First-principles data

ScAl3Ge3 (R-3) / r2SCAN / stiffness coefficient c11: 144 GPa / stiffness coefficient c12: 55.5 GPa / stiffness coefficient c13: 30.3 GPa / stiffness coefficient c33: 112 GPa / stiffness coefficient c44: 42.1 GPa / stiffness coefficient c14: 1.2 GPa
KPu4Cl12 (Im-3) / r2SCAN+U / shortest Pu–Cl bond length: 2.77 Å / shortest K–Cl bond length: 3.56 Å
rock-salt CaS (Fm-3m) / r2SCAN shifted to the HSE06 gap / static refractive index n(0): 2.12 / optical dielectric constant: 4.50 / refractive index at a wavelength of 589 nm: 2.20 / Abbe number (νd): 20 / lowest photon energy with direct absorption coefficient α_dir ≥ 1 μm⁻¹: 4.32 eV / calculated onset energy in excess of the band gap Eg: 0.91 eV
InNb(PO4)2(SO4) (Cc) / HSE06 / calculated smallest valence-to-conduction band separation at the same k-point: 4.29 eV / calculated fundamental gap including spin–orbit effects: 4.29 eV
RbBa4F10 (I4/mmm) / r2SCAN / density of states at the Fermi energy: 0.33 per eV per atom
Fe2Ni2Ir (C2/m) / r2SCAN / magnitude of the Fe spin magnetic moment with spin-orbit coupling: 3.12 μ_B / magnitude of the Ni spin magnetic moment with spin-orbit coupling: 0.79 μ_B / magnitude of the Ir spin magnetic moment with spin-orbit coupling: 0.71 μ_B / spin contribution to the total magnetic moment with SOC: 8.19 μB per formula unit
NiSiTe (Pca21) / r2SCAN / imaginary part of the dielectric constant due to interband transitions at 0.5 eV: 7.5 / imaginary part of the dielectric constant due to interband transitions at 0.75 eV: 8.0 / imaginary part of the dielectric constant due to interband transitions at 1 eV: 20 / imaginary part of the dielectric constant due to interband transitions at 1.25 eV: 28 / imaginary part of the dielectric constant due to interband transitions at 1.5 eV: 34 / imaginary part of the dielectric constant due to interband transitions at 2 eV: 37
CrRh4AuGa2 (P4/mmm) / r2SCAN / Drude plasma energy ħΩ_p: 3.13 eV / vF,rms: 3.84 ×10⁵ m/s / product of resistivity and mean free path: 20.6 ×10⁻¹⁶ Ω m² / lowest plasma frequency ωp: 2.23 eV / maximum plasma frequency: 3.49 eV / resistivity–mean free path product along the best axis: 17.3 ×10⁻¹⁶ Ω m²
hexagonal Bi2Ge2Te5 (P-3m1) / r2SCAN+rVV10 / E_above_hull: 35 meV atom⁻¹ / crystal binding energy relative to isolated atoms: 3.01 eV atom⁻¹ / mass density: 7.14 g cm⁻³ / DFT+SOC formation energy: -0.109 eV atom⁻¹; vs experimental value: density 7.28 g/cm³ (trigonal, 87 K, calculated from lattice parameters), formation enthalpy -210 kJ/mol (powder, 298 K, EMF of concentration cells)
Mg3MnSe4 (P2/c) / r2SCAN / E_above_hull: 25 meV atom⁻¹ / crystal binding energy relative to isolated atoms: 3.62 eV atom⁻¹ / mass density: 4.51 g cm⁻³
GeN2Br2 (C2/m) / HSE06 / calculated E_gap: 3.2 eV
In2Ga6Sn (P-3m1) / r2SCAN (remark: elastically unstable) / mass density: 6.58 g cm⁻³